{"compound": "Co5Ni3Cu2", "space_group": "Amm2", "method": "HISS", "net magnetization [μB/atom]": 1.20}
{"compound": "γ-manganese(IV) oxide", "space_group": "C2/m", "method": "HISS", "remark": "not the ground state", "cell volume per atom [A^3/atom]": 9.5, "measured": "volume 9.73 Å³/atom (diffraction)"}
{"compound": "GaIn₃S₃Te", "space_group": "Pm", "system": "(001) in-plane biaxial strain of -1%", "method": "vdW-DF-cx", "calculated minimum direct energy gap [eV]": 1.189}
{"compound": "GaOs₂W", "space_group": "P4/mmm", "method": "MACE-MPA-0 (machine-learned potential)", "heat of formation [eV/atom]": -0.03}
{"compound": "Bi₂MgSi", "space_group": "P4/mmm", "method": "PBEsol", "cell volume per atom [A^3/atom]": 24.5}
{"compound": "Cs2PbF2I4", "space_group": "I4/mmm", "method": "PBEsol", "cell volume per atom [A^3/atom]": 39.6}
{"compound": "NPtSSc", "space_group": "P4/mmm", "method": "mBEEF", "remark": "doubtful", "R(589 nm) [%]": 51.09, "imaginary part of the refractive index at 589 nm": 2.549}
{"compound": "Mg2CdZnTe4", "space_group": "Cm", "system": "-0.5% uniaxial strain along [001]", "method": "HSE06", "calculated VBM–CBM gap [eV]": 2.30}